Simulation summary

hybrid DFT (HSE06) predicts that cubic MnFe₂Ga(110) (Fm3̄m, cubic) (4.0-Å-thick slab) (remark: not the ground state) has a calculated band gap of 0.0 eV.

HISS gives the (100) facet of orthorhombic IrF₄ (iridium tetrafluoride) (Fdd2, orthorhombic) (11.7-Å-thick slab) a calculated band gap of 1.0 eV.

HSEsol predicts that tetragonal W₂IrRh(100) (I4/mmm, tetragonal) (5.8-Å-thick slab) has a calculated band gap of 0.0 eV.

hybrid DFT (HSE06) predicts that rhombohedral Y₄N₃(112̄0) (R3̄m, rhombohedral) (3.5-Å-thick slab) has a calculated band gap of 0.0 eV.

hybrid DFT (HSE06) predicts that triclinic Mg₃BeCd₂Se₆ (P1, triclinic) has a calculated band gap of 2.8 eV.

GW (G0W0 from r2SCAN) predicts that triclinic SnGeSe₂Te₂ (P1, triclinic) has a calculated band gap of 1.2 eV.

sX-LDA predicts that monoclinic In₄AlP₄Sb (Cm, monoclinic) has a calculated band gap of 0.0 eV.

HSE12s gives tetragonal PtCu₂(001) (I4₁/amd, tetragonal) (11.1-Å-thick slab) a calculated band gap of 0.0 eV.

hybrid DFT (HSE06) gives the (010) surface of Pb2SnSe3 (Cmmm) (9.1 Å film) a calculated band gap of 0.7 eV. Experiment gives Pb2SnSe3 (alloy, Fm-3m) a band gap of 0.1 eV (film, doped, 2 K, infrared Landau-level magneto-spectroscopy).

BEEF-vdW gives YScSi3Ge3 (C2/m) a calculated band gap of 0.0 eV.

BEEF-vdW predicts that Pd4Cu5 (I4/mmm) has a calculated band gap of 0.0 eV.

r2SCAN+D4 predicts that rhombohedral RbK₄CuSb₂(112̄0) (R3̄m, rhombohedral) (11.8-Å-thick slab) has a calculated band gap of 0.6 eV.